Computed values

Crystal, Space group, Case, Functional, Remark, Result, observed
Al4AsP3, Amm2, -, DFT (PBE), -, electron band mass 0.31 m_e, -
AlNi, R-3m, +1.5% biaxial strain in the (0001) plane, DFT (PBEsol), -, DOS within ~0.2 eV of E_F 0.382 states/eV per atom; average electron speed at the Fermi level 6.600 10⁵ m/s; strain energy 4.589 meV per atom; ⟨σ_∥⟩ (tension positive) 4.078 GPa, -
AuLi2Sn, F-43m, -, DFT (PBEsol), -, mean atomic volume 16.7 A^3/atom, volume = 16.68 Å³/atom (diffraction)
zinc blende OZn, -, -, r²SCAN+rVV10, -, calculated lowest direct bandgap 1.085 eV, band gap = 3.27 eV (zinc blende)
In4SSeTe2, P3m1, applied [0001]–[1-100] shear of +4.5%, PET-MAD-S 1.6+D3(BJ) (machine-learned potential), -, strain energy 1.626 meV per atom; shear stress 0.331 GPa, -
Na3Cl2Br, P-6m2, "+3% biaxial strain in the (0001) plane, other dimensions held", PW91, -, strain energy 7.237 meV per atom; ⟨σ_∥⟩ (tension positive) 1.514 GPa, -
MgCd3Cu2O6, P3m1, -, DFT (PBEsol), -, DOS within ~0.4 eV of E_F 0.307 states/eV per atom, -
O2Si, Ima2, -, revPBE, doubtful: it includes the strain energy of another functional's geometry, ΔH_f -2.67 eV atom⁻¹, "O2Si (P3221): formation enthalpy = -910.6 kJ/mol (298.15 K, CODATA key value)"
LaSb2, Cmce, +1.2% biaxial strain parallel to (001), PET-OMat-S (machine-learned potential), -, strain energy 3.048 meV per atom; ⟨σ_∥⟩ (tension positive) 1.290 GPa, -
MgZnSc4O8, F-43m, -, DFT-LDA, -, calculated bandgap energy 3.40 eV, -
As2BIn2Sb, Imm2, -2.25% biaxial strain parallel to (001), DFT-LDA, -, mean atomic volume 23.4 A^3/atom, -
CaGeHgSb2, P-6m2, -1.6% biaxial strain parallel to (0001), r2SCAN meta-GGA, -, a 4.475 angstrom; c 18.00 angstrom; D_calc 5.924 g/cm³; mean nearest-neighbor separation 2.875 angstrom; minimum first-shell distance around Hg 2.773 angstrom; longest center-to-vertex distance in the Hg coordination polyhedron 2.844 angstrom, -